Calculated properties

At the TM level, angelellite (Fe4As2O11) (P-1) (remark: not the ground state) shows a largest on-site spin moment of 4.046 Bohr magnetons. Experiment gives it an ordered moment of 3.34 μB (for Fe, neutron powder diffraction). At the r²SCAN level, Ru substituting for Ag in delafossite AgAlO2 (R-3m) (1 in 7) (remark: doubtful: differences from other cells or methods may come from unequal k-meshes, smearings or other settings) shows a largest on-site spin moment of 1.735 Bohr magnetons. According to GGA-PBEsol, a neutral Sc vacancy in Sc3IrO6 (R-3) (40-atom cell) has a largest on-site spin moment of 0.473 Bohr magnetons. At the r²SCAN level, monoclinic NaMn3O6 (010) (C2/m) (film thickness 8.4 Å) shows a largest on-site spin moment of 3.288 Bohr magnetons. At the HISS level, monoclinic MnPt6Ni5 (001) (P2/m) (film thickness 6.5 Å) shows a largest on-site spin moment of 4.288 Bohr magnetons. At the HSEsol level, trigonal KCrOsO6 (11-20) (P312) (film thickness 7.6 Å) (remark: not the ground state) shows a largest on-site spin moment of 1.805 Bohr magnetons. According to HSE, tetragonal CaCo4As2 (100) (P4_2/mnm) (film thickness 14.4 Å) (remark: doubtful: the cells may be in different spin or electronic states, so their differences needn't come from the stated change) has a largest on-site spin moment of 2.110 Bohr magnetons. According to HISS, the neutral Ga self-interstitial (Ga_i) in trigonal NbGaF6 (P312) (24 atoms per supercell) (remark: doubtful: differences from other cells or methods may come from unequal k-meshes, smearings or other settings) has a largest on-site spin moment of 0.553 Bohr magnetons.